DFT results

## gamma2′-CdAu
DFT-r2SCAN results
volume: 19 Å³ per atom
experiment: volume 18.27 Å³/atom (diffraction)

## Au3Sc4BaSb in P4/nmm, #129
DFT-r2SCAN results
volume: 24 Å³ per atom

## Ga2HgSeS3 in P1, #1
HSE06+D3 results
volume: 23 Å³ per atom

## Ca3SrO4 in Cmmm, #65
DFT-r2SCAN results
volume: 15 Å³ per atom